When cobalt carbide (Co3C2) in P-3m1, No. 164 is calculated with r2SCAN meta-GGA, the E_form is 0.0 eV atom⁻¹. When L12 ScAl3 in Pm-3m is calculated with r2SCAN meta-GGA, the E_form is -0.5 eV atom⁻¹. Experiment gives it a formation enthalpy of -174 kJ/mol, or -0.451 eV/atom (L12 ordered cubic, 300 K). When CrRhSn2 in P-3m1 is calculated with r2SCAN meta-GGA, the E_form is -0.3 eV atom⁻¹. When aluminum iridium oxide (AlIrO3) in Pc, No. 7 is calculated with r2SCAN meta-GGA, the E_form is -2.0 eV atom⁻¹. We ran r2SCAN meta-GGA on scandium molybdenum nitride (Sc2MoN) in P4mm, No. 99 and found that its E_form is -1.1 eV atom⁻¹. We ran r2SCAN+rVV10 on MgGeBi2 in R3m and found that its E_form is 0.0 eV atom⁻¹. When gallium phosphide (Ga3P4) in P63/mmc, No. 194 is calculated with r2SCAN+rVV10, the E_form is -0.1 eV atom⁻¹. We ran r2SCAN+rVV10 on Mn4CN in I-4m2, No. 119 and found that its E_form is -0.3 eV atom⁻¹.